[DFT-PBEsol] Sc2ON (space group I41/amd): density = 4.56 g/cm³, states at Fermi level = 0.26 per eV per atom
[hybrid DFT (HSE06)] hexagonal CsNiI3 (space group P63/mmc, no. 194): calculated least direct gap = 2.60 eV [observed: optical gap 1.47 eV (powder, diffuse reflectance)]
[r²SCAN, of the electrons alone, at long wavelengths] tetragonal Na2MgSiS4 (space group I-42m, no. 121): refractive index = 2.051, birefringence = 0.097
[DFT (r2SCAN)] tetragonal TlPaO4 (space group I41/a, no. 88): density = 10.24 g/cm³, cohesive energy = 5.85 eV/atom